Calculated properties

formula  symmetry  method  remark  result  measured
Ca2Nb2O7  P21  DFT (r2SCAN)  -  ε_∞ 4.47; ionic dielectric constant 31.5; refractive index 2.11; n_max − n_min 0.119; normal-incidence reflectivity from ε_∞ 0.128; electronic polarisability 17.9 Å³ per formula unit  refractive index = 2.16 (single crystal, middle principal value)
PbTiO3  P2/c  DFT (r2SCAN)  -  ε_∞ 4.47; ionic dielectric constant 11.2; refractive index 2.11; n_max − n_min 0.177; normal-incidence reflectivity from ε_∞ 0.128; electronic polarisability 10.9 Å³ per formula unit  PbTiO3 (P4mm): electronic permittivity = 6.25, refractive index = 2.668 (ceramic, at 633 nm, 300 K, ellipsometry)
barium bismuth tin sulfide (BaBi2SnS6)  R3, #146  r²SCAN and r²SCAN+rVV10  -  ε_∞ 9.43; ionic dielectric constant 30.0; refractive index 3.07; n_max − n_min 0.009; normal-incidence reflectivity from ε_∞ 0.259; electronic polarisability 48.0 Å³ per formula unit  -
LaYSb2O8  I-4  hybrid DFT (HSE06)  -  ε_∞ 3.85; refractive index 1.96; n_max − n_min 0.029; normal-incidence reflectivity from ε_∞ 0.106; electronic polarisability 18.8 Å³ per formula unit  -
copper manganese oxide (CuMnO2)  C2/m, #12  hybrid DFT (HSE06)  -  ε_∞ 5.80; refractive index 2.41; n_max − n_min 0.505; normal-incidence reflectivity from ε_∞ 0.171; electronic polarisability 6.80 Å³ per formula unit  -
yttrium vanadium oxide (Y5V2O12)  C2/m, #12  r²SCAN+U and PBEsol+U  has imaginary modes  ε_∞ 6.68; refractive index 2.58; n_max − n_min 1.061; normal-incidence reflectivity from ε_∞ 0.195; electronic polarisability 37.7 Å³ per formula unit; wavenumber of the highest-lying longitudinal polar phonon 747 cm⁻¹  -
aluminum tungsten oxide (Al2WO6)  P-31m, #162  DFT (r2SCAN)  -  ε_∞ 4.84; ionic dielectric constant 19.5; refractive index 2.20; n_max − n_min 0.160; normal-incidence reflectivity from ε_∞ 0.141; electronic polarisability 11.2 Å³ per formula unit  -
yttrium chloride (Y2Cl3)  C2/m, #12  r²SCAN and r²SCAN+rVV10  -  ε_∞ 6.63; ionic dielectric constant 3.13; refractive index 2.57; n_max − n_min 0.641; normal-incidence reflectivity from ε_∞ 0.194; electronic polarisability 19.9 Å³ per formula unit  -
yttrium molybdenum oxide (Y2MoO5)  Pnma, #62  r²SCAN+U and HSE06  -  ε_∞ 4.94; ionic dielectric constant 11.9; refractive index 2.22; n_max − n_min 0.069; normal-incidence reflectivity from ε_∞ 0.144; electronic polarisability 12.3 Å³ per formula unit  -
K2Ni(H2P2O7)2·2H2O  P-1, #2  hybrid DFT (HSE06)  -  ε_∞ 2.28; refractive index 1.51; n_max − n_min 0.037; normal-incidence reflectivity from ε_∞ 0.041; electronic polarisability 25.2 Å³ per formula unit  -
FeRhNbO6  P42nm  PBEsol+U  -  ε_∞ 16.1; ionic dielectric constant 39.8; refractive index 4.02; n_max − n_min 0.376; normal-incidence reflectivity from ε_∞ 0.362; electronic polarisability 19.5 Å³ per formula unit  -
coesite (O2Si)  -  DFT (r2SCAN)  -  ε_∞ 2.54; ionic dielectric constant 2.52; refractive index 1.59; n_max − n_min 0.004; normal-incidence reflectivity from ε_∞ 0.052; electronic polarisability 2.78 Å³ per formula unit  refractive index = 1.59 (coesite, at 589 nm, single listed index), size of the birefringence = 0.005 (coesite, at 589 nm); O2Si (amorphous): electronic permittivity = 2.13 (293 K, square of refractive index)
CuPS3  P42/mnm, #136  DFT (r2SCAN)  -  ε_∞ 6.50; ionic dielectric constant 1.92; refractive index 2.55; n_max − n_min 0.430; normal-incidence reflectivity from ε_∞ 0.191; electronic polarisability 16.3 Å³ per formula unit  -
TiSiO4  F-43m  DFT (r2SCAN)  has imaginary modes  ε_∞ 2.46; ionic dielectric constant 2.24; refractive index 1.57; n_max − n_min 0.000; normal-incidence reflectivity from ε_∞ 0.049; electronic polarisability 9.60 Å³ per formula unit  -
bismuth gallium oxide (Bi3GaO6)  Cmc21, #36  DFT (r2SCAN)  has imaginary modes  ε_∞ 5.62; refractive index 2.37; n_max − n_min 0.076; normal-incidence reflectivity from ε_∞ 0.165; electronic polarisability 22.3 Å³ per formula unit; wavenumber of the highest-lying longitudinal polar phonon 680 cm⁻¹  -
copper gold indium sulfide (CuAuIn2S4)  Fmm2, #42  DFT (r2SCAN)  -  ε_∞ 7.58; ionic dielectric constant 4.06; refractive index 2.75; n_max − n_min 0.262; normal-incidence reflectivity from ε_∞ 0.218; electronic polarisability 29.9 Å³ per formula unit  -
Al2GeO4F2  Pnma  DFT (r2SCAN)  -  ε_∞ 2.75; ionic dielectric constant 4.10; refractive index 1.66; n_max − n_min 0.003; normal-incidence reflectivity from ε_∞ 0.061; electronic polarisability 8.02 Å³ per formula unit  -
O2ScTeY  P21/m, #11  hybrid DFT (HSE06)  -  ε_∞ 5.90; refractive index 2.43; n_max − n_min 0.231; normal-incidence reflectivity from ε_∞ 0.174; electronic polarisability 13.9 Å³ per formula unit  -
zinc cobalt tantalum oxide (Zn2CoTa2O8)  C2/c, #15  r²SCAN+U and HSE06  -  ε_∞ 4.25; ionic dielectric constant 13.4; refractive index 2.06; n_max − n_min 0.068; normal-incidence reflectivity from ε_∞ 0.120; electronic polarisability 18.1 Å³ per formula unit  -
Ag2SnSiS4  Pmn21  hybrid DFT (HSE06)  -  ε_∞ 6.69; refractive index 2.59; n_max − n_min 0.388; normal-incidence reflectivity from ε_∞ 0.196; electronic polarisability 28.5 Å³ per formula unit  -
copper beryllium gallium selenide (CuBeGaSe3)  Cm, #8  DFT (r2SCAN)  -  ε_∞ 7.68; ionic dielectric constant 2.31; refractive index 2.77; n_max − n_min 0.077; normal-incidence reflectivity from ε_∞ 0.221; electronic polarisability 19.9 Å³ per formula unit  -
barium magnesium selenide (BaMgSe2)  Cmcm, #63  r²SCAN and r²SCAN+rVV10  has imaginary modes  ε_∞ 4.89; refractive index 2.21; n_max − n_min 0.031; normal-incidence reflectivity from ε_∞ 0.142; electronic polarisability 15.8 Å³ per formula unit; wavenumber of the highest-lying longitudinal polar phonon 352 cm⁻¹  -
BaCo2O8P2  P-3, #147  r²SCAN+U and HSE06  -  ε_∞ 2.60; ionic dielectric constant 6.15; refractive index 1.61; n_max − n_min 0.004; normal-incidence reflectivity from ε_∞ 0.055; electronic polarisability 16.6 Å³ per formula unit  -
BiMnO6Sb  P-31c, #163  r²SCAN+U and PBEsol+U  -  ε_∞ 6.84; ionic dielectric constant 20.8; refractive index 2.61; n_max − n_min 0.088; normal-incidence reflectivity from ε_∞ 0.200; electronic polarisability 18.0 Å³ per formula unit  -
rubidium mercury selenide (Rb2Hg3Se4)  Ibam, #72  r²SCAN and r²SCAN+rVV10  -  ε_∞ 5.64; ionic dielectric constant 20.1; refractive index 2.38; n_max − n_min 0.226; normal-incidence reflectivity from ε_∞ 0.166; electronic polarisability 39.5 Å³ per formula unit  -
pyrochlore La2O7Ti2  Fd-3m, #227  DFT (r2SCAN)  has imaginary modes  ε_∞ 5.59; refractive index 2.36; n_max − n_min 0.000; normal-incidence reflectivity from ε_∞ 0.164; electronic polarisability 20.5 Å³ per formula unit; wavenumber of the highest-lying longitudinal polar phonon 669 cm⁻¹  -
AsBaO3  P1, #1  DFT (r2SCAN)  -  ε_∞ 3.08; ionic dielectric constant 6.61; refractive index 1.75; n_max − n_min 0.062; normal-incidence reflectivity from ε_∞ 0.075; electronic polarisability 9.04 Å³ per formula unit  -
La4Ti5Si4O22  C2/m  r²SCAN+U and PBEsol+U  -  ε_∞ 4.64; ionic dielectric constant 18.9; refractive index 2.15; n_max − n_min 0.190; normal-incidence reflectivity from ε_∞ 0.134; electronic polarisability 55.9 Å³ per formula unit  -
Sr2ZnUO6  P21/c  hybrid DFT (HSE06)  -  ε_∞ 3.97; refractive index 1.99; n_max − n_min 0.015; normal-incidence reflectivity from ε_∞ 0.110; electronic polarisability 16.5 Å³ per formula unit  -
Ca2GeO4  Fddd  DFT (r2SCAN)  -  ε_∞ 3.11; ionic dielectric constant 5.62; refractive index 1.76; n_max − n_min 0.012; normal-incidence reflectivity from ε_∞ 0.076; electronic polarisability 9.62 Å³ per formula unit  -
Ba4Cl2N4W  P21/m, #11  r²SCAN and r²SCAN+rVV10  -  ε_∞ 4.05; ionic dielectric constant 8.17; refractive index 2.01; n_max − n_min 0.103; normal-incidence reflectivity from ε_∞ 0.113; electronic polarisability 32.8 Å³ per formula unit  -
Ba4BiInO8  Cmmm  hybrid DFT (HSE06)  -  ε_∞ 4.11; refractive index 2.03; n_max − n_min 0.029; normal-incidence reflectivity from ε_∞ 0.115; electronic polarisability 29.4 Å³ per formula unit  -